DFT results

orthorhombic NbMo2 (space group Cmcm, no. 63) by PBEsol => volume per atom 16.0 Å³/atom
rhombohedral lithium carbodiimide (Li2CN2) (space group R-3m, no. 166) by HSE06 => volume per atom 10.6 Å³/atom; vs experimental value: Li2CN2 (I4/mmm): volume 11.78 Å³/atom (diffraction)
orthorhombic Mg3Hf3Ir3InGa2 (space group Imm2, no. 44) by r2SCAN => volume per atom 16.7 Å³/atom
monoclinic Sc2S2O6ClF (space group Pm, no. 6) by PBEsol => volume per atom 16.0 Å³/atom
monoclinic potassium bisulfide (KHS) (space group P21/m, no. 11), +2.4% biaxial strain in the (001) plane by PBEsol => volume per atom 23.2 Å³/atom
trigonal Ge3S2Te (space group P-3m1, no. 164) by PET-MAD-S 1.6 (machine-learned potential) => volume per atom 22.1 Å³/atom
tetragonal RbKH2Cl4 (space group I422, no. 97) by PBEsol => volume per atom 24.5 Å³/atom
monoclinic Mg3S2Se (space group Cc, no. 9) by PBE0 => volume per atom 23.8 Å³/atom
tetragonal YNiP2 (space group I-4m2, no. 119) by r2SCAN => volume per atom 16.6 Å³/atom
cubic SbRh3 (space group Pm-3m, no. 221), -2.4% biaxial strain in the (001) plane by HSE06 => volume per atom 14.5 Å³/atom
monoclinic CsRbH2S2 (space group Pm, no. 6), +1.5% biaxial strain in the (100) plane by HISS => volume per atom 29.4 Å³/atom
Zn7P (space group Fm-3m) by BLYP => volume per atom 16.7 Å³/atom